{"compound": "scheelite ZrGeO4", "method": "r²SCAN", "ω_max(Γ) without LO-TO splitting [1/cm]": 794, "wavenumber of the most intense Raman band in the 700–1400 cm⁻¹ region [1/cm]": 794, "differential Raman cross-section per unit volume of the most intense peak between 700 and 1400 cm⁻¹ [10⁻⁹ per cm and steradian]": 75.5, "total Raman scattering efficiency in the 700–1400 cm⁻¹ range (excluding LO modes) [10⁻⁹ per cm and steradian]": 121.0, "Raman area ratio A_peak/A_total (strongest peak within 700–1400 cm⁻¹ over full spectrum) [%]": 15, "observed": "highest zone-centre phonon = 802 cm⁻¹ (powder, Raman spectroscopy)"}
{"compound": "Ca2SnS3", "space_group": "P21/c", "method": "HSE", "calculated energy band gap [eV]": 1.8}
{"compound": "PdZrHfN", "space_group": "Cmcm", "method": "r²SCAN", "volume per atom [A^3/atom]": 15}
{"compound": "Ir2AuS4", "space_group": "P2/m", "method": "r2SCAN, for the best-conducting or the mean polarisation", "Epl of the lowest plasmon mode (best-conducting or average polarization) [eV]": 1.14}
{"compound": "NiY2Sb4", "space_group": "P-4m2", "method": "r2SCAN+rVV10", "formation energy per atom [eV per atom]": -0.9}
{"compound": "Sc2S2BrCl", "space_group": "Pmm2", "method": "r²SCAN", "maximum n-type power factor along the best axis at 600 K (τ = 10 fs) [μW/(cm K²)]": 94.6, "peak thermoelectric power factor (PF) for holes along the most favourable axis at 600 K with a constant relaxation time of 10 fs [μW/(cm K²)]": 24.0, "inertial (conductivity) effective mass at 10²¹ electrons/cm³ and 600 K [m0]": 1.86, "conductivity mass for p-type doping of 10²¹ cm⁻³ at 600 K [m0]": 1.27, "Nv*K* at 600 K for an electron density of 10²¹ cm⁻³": 3.6, "Fermi surface complexity factor at a hole concentration of 10²¹ cm⁻³ and 600 K": 1.0}
{"compound": "V2PbO6", "space_group": "C2/m", "method": "r2SCAN+rVV10", "crystallographic density Dx [g/cm3]": 5.16, "cohesive energy (E_coh) [eV per atom]": 5.65, "observed": "V2PbO6 (Pnma): density = 5.88 g/cm³"}
{"compound": "HfCaN2", "space_group": "P4/nmm", "method": "HSE", "calculated minimum direct energy gap [eV]": 2.89, "crystallographic density Dx [g/cm3]": 6.51, "signed distance to the hull of all other phases (positive above) [meV atom⁻¹]": 200}
{"compound": "HgMg2Ra3", "space_group": "P-3m1", "method": "GGA-PBEsol", "magnetic moment [μ_B/atom]": 0.0}
{"compound": "Mg7Sr2As6", "space_group": "R-3", "method": "r2SCAN with spin-orbit coupling", "r2SCAN valence-band split-off energy [eV]": 0.281, "r²SCAN spin-splitting energy ΔE at the VBM [meV]": 0.000, "r2SCAN Rashba coefficient αR at the valence band maximum [eV Å]": 0.00, "conduction-band-edge spin splitting calculated with r²SCAN [meV]": 0.000, "Rashba coupling strength αR at the bottom of the conduction band in r2SCAN [eV Å]": 0.00}
{"compound": "Na2UO4", "space_group": "Cmmm", "method": "r²SCAN", "crystallographic density Dx [g/cm3]": 5.11, "signed distance to the hull of all other phases (positive above) [meV atom⁻¹]": 56, "cohesive energy (E_coh) [eV per atom]": 5.47, "observed": "density = 5.71 g/cm³ (orthorhombic)"}
{"compound": "MoTiHg3O2F8", "space_group": "Pc", "method": "r²SCAN", "magnetic moment [μ_B/atom]": 0.0}
{"compound": "LaTc2Si2", "space_group": "I4/mmm", "method": "r²SCAN", "formation energy per atom [eV per atom]": -0.6}
{"compound": "β-NaFeO2-type ZnGeN2", "method": "r2SCAN+rVV10", "calculated Kane energy parameter of the lowest vertical band-to-band transition [eV]": 3.12}
{"compound": "CdZnP2S6", "space_group": "C2", "method": "r2SCAN+rVV10, averaged at 300 K", "average hole effective mass [m0]": 1.023}
{"compound": "RbCdN3O6", "space_group": "C2", "method": "r²SCAN", "volume per atom [A^3/atom]": 17, "observed": "RbCdN3O6 (R3): volume = 14.11 Å³/atom (diffraction)"}
{"compound": "HgBi2I2", "space_group": "R-3m", "method": "vdW-DF3-opt2", "crystallographic density Dx [g/cm3]": 8.09, "D(EF) [per eV per atom]": 0.40}
{"compound": "CaMgAg", "space_group": "P-62m", "method": "r²SCAN", "magnetic moment [μ_B/atom]": 0.0}
{"compound": "SnZrCs2Te4", "space_group": "C2/c", "method": "r2SCAN+rVV10", "lowest optical phonon frequency [1/cm]": 19, "maximum zone-center phonon frequency with LO-TO splitting [1/cm]": 205}
{"compound": "K2S3", "space_group": "Cmc21", "method": "the Bethe-Salpeter equation (on r2SCAN's bands)", "Eb^BSE (lowest singlet exciton) [eV]": 0.850, "energy of the first bright exciton relative to the lowest singlet exciton [meV]": 717, "E(first non-dark singlet) − E(S1) [meV]": 0.000, "singlet–triplet energy gap ΔEST [meV]": 446.2}
{"compound": "ZnIn2Se4", "space_group": "P21/m", "method": "a calculation of effective masses (r2SCAN on HSE06+D3's structure, without spin-orbit coupling)", "average hole effective mass [m0]": 0.88, "electron density-of-states effective mass [m0]": 0.13, "electron effective mass in the lightest direction [m0]": 0.13, "largest principal value of the conduction-band effective mass tensor [m0]": 0.14, "splitting between the lowest and next conduction bands at the conduction band minimum [eV]": 0.60, "density of states effective mass of holes mdh [m0]": 2.71}
{"compound": "In3AuCu2Y3", "space_group": "P-62m", "method": "r²SCAN", "crystallographic density Dx [g/cm3]": 7.93, "signed distance to the hull of all other phases (positive above) [meV atom⁻¹]": 35, "cohesive energy (E_coh) [eV per atom]": 4.01, "D(EF) [per eV per atom]": 0.43}
{"compound": "SrCaPb", "space_group": "P63/mmc", "method": "r²SCAN", "calculated energy band gap [eV]": 0.0}
{"compound": "Rh3Ru3Pr2B4", "space_group": "P6/mmm", "method": "r2SCAN+rVV10", "formation energy per atom [eV per atom]": -0.6}